Computed values

Experimentally, BaW2O6(TeO3) (Pnma) has a volume of 14.80 Å³/atom (296 K, diffraction). With r2SCAN meta-GGA, we obtain for BaW2O6(TeO3) in Pnma a mean atomic volume of 14.9 Å^3/atom.